{"compound": "Ti2Ru2CoCuAl2", "space_group": "No. 115", "system": "33% unlike-species pairs, P-4m2 ordering", "method": "hybrid DFT (HSE06)", "remark": "doubtful: it includes the strain energy of another functional's geometry", "E − E(P-4m2 order, 100% unlike pairs) [meV/atom]": -26.42}
{"compound": "C7H7ClO4", "space_group": "P-1", "measured": "volume 10.36 Å³/atom (120 K, diffraction)", "method": "rVV10", "volume per atom [Å^3/atom]": 10.0}
{"compound": "KReBr6", "space_group": "No. 148", "system": "(0001) in-plane biaxial strain of -3%", "method": "DFT (r2SCAN)", "(0001) out-of-plane strain [%]": 2.664}
{"compound": "Mg2AlBiO6", "space_group": "No. 146", "system": "under biaxial strain of +1.6% in the (0001) plane, other dimensions fixed", "method": "hybrid DFT (HSE06)", "electron effective mass m* [m_0]": 0.41}
{"compound": "MnCuSn", "space_group": "No. 62", "method": "DFT (r2SCAN)", "volume per atom [Å^3/atom]": 16.5}
{"compound": "La2SnO2", "space_group": "No. 139", "method": "hybrid DFT (HSE06)", "elastic stiffness c33 [GPa]": 92.94, "elastic stiffness c44 [GPa]": 23.05, "Voigt-Reuss-Hill Poisson ratio ν_VRH": 0.254, "longitudinal sound velocity vl (polycrystalline) [km s⁻¹]": 4.156, "polycrystalline transverse sound velocity [km s⁻¹]": 2.388, "elastic Debye temperature θD [K]": 274.2}
{"compound": "B2 RhFe", "space_group": "No. 221", "method": "DFT (LDA)", "elastic Debye temperature θD [K]": 383.2}
{"compound": "tetragonal BaO2", "space_group": "No. 139", "measured": "volume 16.33 Å³/atom (diffraction)", "method": "DFT (PBEsol)", "volume per atom [Å^3/atom]": 16.3}
{"compound": "TiW2Mn", "space_group": "P4/nmm", "system": "-1.2% biaxial strain in the (001) plane", "method": "LAK", "power reflection coefficient at 589 nm [%]": 54.46, "refractive index at 589 nm": 4.076, "imaginary part of the refractive index at 589 nm": 3.168, "refractive index at 193 nm": 1.353, "imaginary part of the refractive index at 193 nm": 3.044}
{"compound": "Ba2RuFeO6", "space_group": "Fm-3m", "system": "+1.5% uniaxial strain along [111]", "method": "v2-sregTM", "net spin moment [μB per atom]": 0.77}
{"compound": "KB2BiO6", "space_group": "R-3", "method": "DFT (r2SCAN)", "enthalpy of formation [eV per atom]": -1.98}
{"compound": "V2Pt6B", "space_group": "No. 225", "method": "DFT (PBEsol)", "DOS within ~0.2 eV of EF [states/eV per atom]": 0.954, "DOS spin polarization near EF [%]": 96.08, "Hill shear modulus [GPa]": 52.19, "aggregate Young's modulus Y (VRH) [GPa]": 146.3, "elastic stiffness c11 [GPa]": 354.1, "elastic stiffness c12 [GPa]": 194.3}
{"compound": "TaTiCoIn", "space_group": "No. 99", "method": "DFT (PBEsol)", "DOS within ~0.2 eV of EF [states/eV per atom]": 0.749, "Fermi velocity averaged over the Fermi surface [10⁵ m/s]": 2.750, "DOS spin polarization near EF [%]": -2.64, "largest on-site spin moment [Bohr magnetons]": 0.590, "E_MAE (easy axis > 0) [meV/atom]": 0.016, "uniaxial magnetocrystalline anisotropy constant Ku (positive for easy axis) [MJ/m³]": 0.164}
{"compound": "ScCrW4", "space_group": "Cm", "system": "at 3 GPa", "method": "hybrid DFT (HSE06)", "calculated band-gap energy [eV]": 0.00}
{"compound": "NpRh2Ge2", "space_group": "No. 139", "system": "+3% uniaxial deformation along [001]", "method": "DFT (LDA)", "DOS within ~0.2 eV of EF [states/eV per atom]": 2.036, "DOS spin polarization near EF [%]": 76.72, "largest on-site spin moment [Bohr magnetons]": 3.553, "strain energy per atom [meV/atom]": 8.070, "axial stress under uniaxial loading (tensile positive) [GPa]": 5.292}
{"compound": "WAl4", "space_group": "I4/m", "method": "OFR2", "volume per atom [Å^3/atom]": 15.0}